Computed values

| compound | space group | system | method | remark | result | expt. |
|---|---|---|---|---|---|---|
| monoclinic ordered SiTe₀.₅S₁.₅ | P2₁ | - | r²SCAN+rVV10 | - | mass density 2.92 g/cm3; decomposition energy ΔE_d (compound minus competing phases) 30 meV/atom; cohesive energy (E_coh) 4.12 eV per atom | - |
| tetragonal BeTaBO₅ | P4/nmm | - | r2SCAN | - | formation energy from the elements -2.85 eV per atom | - |
| BeGeN2 | P-4m2 | carriers: electrons | a thermal average over PBEsol's bands (fitted to HSE06's, with spin-orbit coupling) | - | n-type conductivity effective mass from HSE06 bands 0.379 m_0 | - |
| LiNiGa2 | P4/mmm | - | r²SCAN+rVV10 | - | mean atomic volume 12.7 Å3/atom | - |
| hexagonal LaP | P6₃/mmc | - | r2SCAN | - | mean atomic volume 28.1 Å3/atom | LaP (Fm-3m): volume 27.34 Å³/atom (diffraction) |
| orthorhombic Cs₂CrTe₂ | Ibam | - | r2SCAN | the magnetic order is undecided | magnetic moment 0.80 μB per atom | - |
| rhombohedral PtAu₄H | R3̄m | (0001) face | r²SCAN+D4 | - | work function 5.29 eV | - |
| PbGeSe2 | R3m | (10-14) surface | r²SCAN+rVV10 | - | specific surface energy 0.34 J/m2 | - |
| Sc2WB6 | R-3m | temperature: 600, bands: hse06, doping: 20 | r²SCAN's bands fitted to HSE06's (with spin-orbit coupling) | - | band gap E_g used in the calculation (HSE06 including spin–orbit interaction, overlap counted as negative) -0.89 eV | - |
| cubic Zr₆PtPb | Pm3̄ | - | r2SCAN | - | room-temperature resistivity 80.6 μΩ cm | - |
| trigonal CuBe₂AlO₄ | P3̄m1 | - | r2SCAN | - | shear modulus 119 GPa; Young's modulus E 300 GPa | - |
| orthorhombic Cu₂CdWO₆ | Pbca | - | r²SCAN+U | - | theoretical band-gap energy 1.97 eV | - |
| trigonal Ca₂Mg₃WC₄ | P3̄m1 | - | r²SCANh | - | formation energy from the elements -0.01 eV per atom | - |
| monoclinic TiNbTe₃ | Cm | non-spin-polarized | r²SCAN+D4 | - | mean atomic volume 25.6 Å3/atom | - |
| rhombohedral WTe₃O₁₂ | R3̄ | temperature: 300 | HSE06 | - | component of the lattice thermal conductivity tensor along c at 300 K (DFT-HSE06, BTE) 37.02 W/mK | - |
| monoclinic La₂Ti₂O₇ | - | - | r²SCAN+U | - | formation energy from the elements -3.66 eV per atom | - |